formula & symmetry & system & experiment & theory & remark & result \\
\hline
MoGeSi & I4mm & gallium incorporated on the silicon sublattice, 1 in 9 & - & LDA & doubtful & near-Fermi-level density of states (DOS, window half-width ≈ 0.4 eV) 0.209 states/eV per atom \\
VSnS$_4$ & C2/m & two-dimensional structure, 1 layer & - & r²SCAN+D3(BJ) & - & work function φ 6.39 eV \\
CoNiTe$_4$ & P$\bar{3}$m1 & (10$\bar{1}$0) facet, 6.6 Å film & - & PBE & - & average nearest-neighbor distance 2.508 Å; slab thickness between the outermost nuclei 5.872 Å; smallest interatomic separation 2.480 Å \\
SrCdZnAs$_2$ & P3m1 & (11$\bar{2}$0) facet, 8.6 Å film & - & LDA & - & calculated smallest direct gap 0.474 eV \\
ScInN$_2$ & P3m1 & (11$\bar{2}$0) facet, 7.1 Å film & - & PBEsol & - & E$_{surf}$ 1.54 J m⁻² \\
TiFeSb & - & (110) thin film, about 8 Å thick, with Mn for the outermost Ti & - & PBEsol & doubtful & average nearest-neighbor distance 2.336 Å; thickness d from the bottommost to the topmost atom 6.325 Å; distance from a substituted site to the nearest host atom in the film 2.262 Å \\
GaAlN2 & Cm & neutral Ga-on-Al antisite (site 2 of 3), 36-atom cell & - & PBEsol & - & average outward displacement of the defect's nearest neighbors 0.046 Å; maximum displacement of a host atom from its unrelaxed position 0.054 Å \\
Ru$_4$Pb$_4$O$_{13}$ & I$\bar{4}$m2 & neutral lead vacancy, 42-atom cell & - & r²SCAN & - & near-Fermi-level density of states (DOS, window half-width ≈ 0.4 eV) 0.532 states/eV per atom \\
Sn$_4$SeS$_3$ & Pm & two-dimensional structure, 2 layers & SnS0.75Se0.25 (alloy, orthorhombic, Pnma): smallest direct gap = 1.2 eV (film, UV-Vis transmission) & HSE06@PBE & - & calculated band gap 1.08 eV \\
ScInO$_3$ & R3c & (11$\bar{2}$0) facet, 8.1 Å film & - & HSE03 & - & calculated band gap 3.23 eV \\
InGaAs$_2$ & Cm & (0 1 0) facet, 4.1 Å film & - & PBE & - & conduction band minimum below the vacuum level 3.42 eV \\
KNa$_2$AsO$_4$ & I$\bar{4}$2m & (1 0 0) facet, 11.5 Å film & - & PBEsol & - & ionisation energy 6.25 eV \\